DFT results

Task: estimate the DFT-PBE result for Al2 K2 O7 Sb2 in P-3m1, No. 164.
Answer: volume 18.0 Å³/atom
In the lab, it shows a volume of 17.00 Å³/atom (293 K, diffraction).

Task: estimate the r²SCAN+U result for Co1 Li2 O4 Tc1 in P-1, No. 2.
Answer: formation energy -1.85 eV/atom

Q: What does DD-RSH-CAM with spin-orbit coupling give for Ca2SeI2 in R-3m?
A: The computed band gap is 4.47 eV.

Q: What does DFT-r2SCAN give for Sr3Ru2O7 in Ccce?
A: The formation energy is -2.23 eV/atom.

Task: estimate the r²SCANh result for TlInS₂ (thallium indium disulfide) in P3₁21, No. 152.
Answer: net magnetic moment 0.00 μB/atom

Q: What does r²SCAN+U give for Cr1 F4 Rb2 in P2₁/c, No. 14?
A: The volume is 18.9 Å³/atom.

Q: What does rev-vdW-DF2 give for P2 S4 Se2 Sn1 in P1, No. 1?
A: The volume is 23.8 Å³/atom.

Q: What does DFT-r2SCAN give for Al1 Be3 Nb1 Ti1 in P6₃mc, No. 186?
A: The largest atomic moment is 0.56 μB, the magnetisation is 0.22 T, the size of the spin polarisation at Fermi level is 26 % and the lead of parallel spins over the best other order is 2 meV per magnetic atom.

Task: estimate the DFT-r2SCAN result for Cu1 Ge1 Li1 in Fmmm, No. 69.
Answer: formation energy -0.19 eV/atom

Task: estimate the DFT-r2SCAN result for Cd1 Cl4 Na2 in Imma, No. 74.
Answer: net magnetic moment 0.00 μB/atom

Task: estimate the DFT-r2SCAN result for MnPtReO7 in C2/m.
Answer: net magnetic moment 0.00 μB/atom

Task: estimate the DFT-r2SCAN result for K3TiPt4 in I-43m.
Answer: net magnetic moment 0.00 μB/atom

Task: estimate the r²SCAN+U+rVV10 result for Ca1 Mn2 O4 in Pbcm, No. 57.
Answer: largest atomic moment 3.29 μB, magnetisation 0.00 T and lead of parallel spins over the best other order -35 meV per magnetic atom
In the lab, Ca1 Mn2 O4 (Pbcm) shows an ordered moment of 3.6 μB (orthorhombic, for Mn, 4.2 K).

Task: estimate the DFT-PBE result for Pd4 Sn2 Tm1 Zr1 in P4/mmm, No. 123 (remark: 4f moments left out).
Answer: net magnetic moment 0.00 μB/atom

Task: estimate the evGW0 from r²SCAN result for B3 F1 O4 in Pnma, No. 62.
Answer: least direct gap by evGW0 11.15 eV

Task: estimate the r²SCAN+rVV10 result for Au1 I3 Tl1 in C2/m, No. 12.
Answer: formation energy -0.33 eV/atom

Task: estimate the DFT-r2SCAN result for Al1 Cu2 Ga1 Se4 in Pc, No. 7.
Answer: computed band gap 0.89 eV
In the lab, CuAl0.5Ga0.5Se2 (alloy) shows a band gap of 2.21 eV (single crystal, 10 K, from A exciton series, wavelength-modulated reflectivity).

Task: estimate the r²SCAN+rVV10 result for O8 Rb1 Rh1 S2 in C2/m, No. 12.
Answer: density 3.85 g/cm³, energy above competing phases -36 meV/atom and cohesive energy 4.50 eV/atom

Q: What does PBEsol+DMFT at 600 K, paramagnetic give for K₂FeO₄ (potassium ferrate) in Fd-3m, No. 227 (double counting: following, kelvin: 600)?
A: The gap of the paramagnet by DMFT is 1.0 eV, the paramagnet's largest lasting local moment along one axis by DMFT is 1.6 μB and the largest instantaneous local moment along one axis by DMFT is 2.22 μB.

Task: estimate the DFT-r2SCAN result for Mo2 N6 Th1 Y1 in Imm2, No. 44.
Answer: density 8.17 g/cm³, energy above competing phases 63 meV/atom, cohesive energy 6.13 eV/atom and states at Fermi level 0.17 per eV per atom

Q: What does PBEsol, quasi-harmonic to first order give for Al1 Pt2 Sc1 in P6₃/mmc, No. 194?
A: The mean linear thermal expansion at 300 K by PBEsol is 9.4 10⁻⁶/K, the mean linear thermal expansion from 300 to 1000 K by PBEsol is 10.0 10⁻⁶/K, the mean Grüneisen parameter at 300 K by PBEsol is 1.96 and the thermal pressure coefficient at 300 K by PBEsol is 4.60 MPa/K.

Task: estimate the DFT-r2SCAN result for Fe1 Pt5 Si1 in P4/mmm, No. 123.
Answer: largest atomic moment 3.67 μB, magnetisation 0.00 T, size of the spin polarisation at Fermi level 0.0 % and lead of parallel spins over the best other order -73.4 meV per magnetic atom

Q: What does DFT-r2SCAN give for Eu1 H4 Mg1 in Cmc2₁, No. 36?
A: The largest atomic moment is 6.63 μB, the magnetisation is 1.16 T and the lead of parallel spins over the best other order is 5 meV per magnetic atom.

Task: estimate the DFT-r2SCAN result for P2 Pr1 Ru2 in I4/mmm, No. 139.
Answer: density 7.79 g/cm³, energy above competing phases -62 meV/atom and states at Fermi level 0.39 per eV per atom

Task: estimate the DFT-r2SCAN result for Be1 Fe1 Si1 in P4/nmm, No. 129.
Answer: net magnetic moment 0.00 μB/atom

Task: estimate the DFT-r2SCAN result for Mn2 O4 V1 in C2/m, No. 12.
Answer: net magnetic moment 0.43 μB/atom

Task: estimate the DFT-HSE06 result for Cu2 Si1 Te4 Zn1 in Pc, No. 7.
Answer: computed least direct gap 1.56 eV
In the lab, Cu2 Si1 Te4 Zn1 (stannite, I-42m) shows a band gap of 1.47 eV (300 K, direct).

Q: What does r²SCAN+rVV10 give for K1 Mn2 Sb1 Te1 in I4mm, No. 107?
A: The volume is 28.5 Å³/atom.

Task: estimate the DFT-r2SCAN result for Al2 Cu1 W2 in I4/mmm, No. 139.
Answer: formation energy -0.07 eV/atom

Q: What does r²SCAN+rVV10 give for CrI₃ (chromium triiodide) in R-3, No. 148?
A: The volume is 34.1 Å³/atom.

Task: estimate the DFT-r2SCAN result for Ba3 Hf2 O9 Sn1 in Immm, No. 71.
Answer: density 7.93 g/cm³, energy above competing phases 0 meV/atom and cohesive energy 6.45 eV/atom

Q: What does DFT-r2SCAN give for As1 Ba1 Cd1 in C2/m, No. 12?
A: The density is 6.22 g/cm³, the energy above competing phases is 40 meV/atom and the cohesive energy is 2.93 eV/atom.